Computed values

When tetragonal NiAuFe (space group I4mm, #107) is calculated with HSE06, the atomic volume is 14.2 A^3/atom.

We ran PET-MAD-S 1.6 (machine-learned potential) on orthorhombic NbSb$_{2}$ (niobium diantimonide) (space group Immm, #71) (remark: doubtful: it relaxed to a cell whose proportions differ from the given one's by over 8%) and found that its atomic volume is 24.6 A^3/atom. In experiments on NbSb2 (C2/m), the volume is 22.35 Å³/atom (diffraction).

We ran AM05 on Ti3Cu2 (space group I4/mmm) (at 4 GPa) and found that its atomic volume is 14.0 A^3/atom.

We ran PET-OMAD-S (machine-learned potential) on orthorhombic Mo$_{5}$Ta (space group Cmmm, #65) (under biaxial strain of -1% in the (001) plane) and found that its atomic volume is 15.5 A^3/atom.